According to Stillinger-Weber (force field), CdHgZn2Se4 [Amm2] has a bulk modulus of 59 GPa.
According to LDA, LaNiBi [F-43m] has a bulk modulus of 87 GPa.
At the rVV10 level, Nb2Se [P4/nmm] shows a bulk modulus of 76 GPa.
At the PET-MAD-S 1.6+D3(BJ) (machine-learned potential) level, Au2Sr4AsP [P2/m] shows a bulk modulus of 32 GPa.
At the PBEsol level, MgGePAs [I212121] shows a bulk modulus of 62 GPa.
Measurements on Mo2B (I4/mcm) find a bulk modulus of 310 GPa (powder, XRD in a diamond anvil cell to 40 GPa). According to HSE06, Mo2B [P-31m] has a bulk modulus of 280 GPa.
According to PET-MAD-S 1.6 (machine-learned potential), AlGa3Sr2 [Cm] has a bulk modulus of 40 GPa.
According to HSE06, Zn2PdBaSi [I4mm] has a bulk modulus of 66 GPa.